Simulation summary

[rVV10] Cs2AgBiCl6 double perovskite (space group Fm-3m): bulk modulus K = 30 GPa
[MS2] scheelite F4LiY: cell volume per atom = 11.9 Å^3/atom; vs observed: volume = 11.93 Å³/atom (diffraction)
[r2SCANh] AgO3Sb (space group Fd-3m): theoretical smallest valence-to-conduction band separation at the same k-point = 1.93 eV; vs observed: band gap = 2.3 eV (powder, spectroscopic ellipsometry)
[HSE06] Ag2KS3Sb (space group P-1): a = 6.841 Å, unit-cell parameter b = 9.499 Å, cell length c = 11.050 Å, angle between the b and c axes = 91.40 deg, β = 92.63 deg, unit cell angle ∠(a, b) = 90.13 deg